Calculated properties

Calculations on wurtzite CdS in P63mc with PBE (remark: without LO-TO splitting) yield a maximum zone-center phonon frequency (no LO-TO splitting) of 281 1/cm. As measured, CdS (F-43m) has a highest zone-centre phonon of 246 cm⁻¹ (film, 4.1 nm, 100 K, in situ resonant Raman).

With GFN1-xTB (tight binding), we obtain for ordered Ge0.125Si0.875 in Amm2 (+1% uniaxial strain along [001], other dimensions held) (remark: without LO-TO splitting) a maximum zone-center phonon frequency (no LO-TO splitting) of 435 1/cm.

With PET-OMat-S (machine-learned potential), we obtain for YScInN3 in P3m1 (remark: without LO-TO splitting) a maximum zone-center phonon frequency (no LO-TO splitting) of 574 1/cm.

Calculations on Sn2CdCa in P4/mmm (+2.4% biaxial strain in the (001) plane, other dimensions held) with PET-OMat-S (machine-learned potential) (remark: without LO-TO splitting) yield a maximum zone-center phonon frequency (no LO-TO splitting) of 173 1/cm.

With PET-MAD-S 1.6 (machine-learned potential), we obtain for Sn2HgPb2Te5 in P4mm (remark: without LO-TO splitting) a maximum zone-center phonon frequency (no LO-TO splitting) of 125 1/cm.

Calculations on Mn3Ru3In2C2 in Pmmm with MACE-MPA-0 (machine-learned potential) (remark: not the ground state; without LO-TO splitting) yield a maximum zone-center phonon frequency (no LO-TO splitting) of 556 1/cm.

With MACE-MPA-0+D3(BJ) (machine-learned potential), we obtain for HfTiS4 in I41/amd (remark: without LO-TO splitting) a maximum zone-center phonon frequency (no LO-TO splitting) of 462 1/cm.

With PBE, we obtain for CuPt-ordered InAs0.5Sb0.5 in R3m (remark: without LO-TO splitting) a maximum zone-center phonon frequency (no LO-TO splitting) of 193 1/cm.

Calculations on NiPtMnFe in P2/m with SevenNet-0 (machine-learned potential) (remark: not the ground state; without LO-TO splitting) yield a maximum zone-center phonon frequency (no LO-TO splitting) of 265 1/cm.

Calculations on C15 ZrMo2 in Fd-3m (+1.6% biaxial strain in the (001) plane, other dimensions held) with EAM (force field) (remark: without LO-TO splitting) yield a maximum zone-center phonon frequency (no LO-TO splitting) of 291 1/cm.

With PET-MAD-S 1.6 (machine-learned potential), we obtain for ThPt2Si2 in I4/mmm (-1.2% biaxial strain in the (100) plane) (remark: without LO-TO splitting) a maximum zone-center phonon frequency (no LO-TO splitting) of 448 1/cm.

With PBEsol, we obtain for SrSi2 in P4132 (+0.75% biaxial strain in the (001) plane) (remark: without LO-TO splitting) a maximum zone-center phonon frequency (no LO-TO splitting) of 419 1/cm.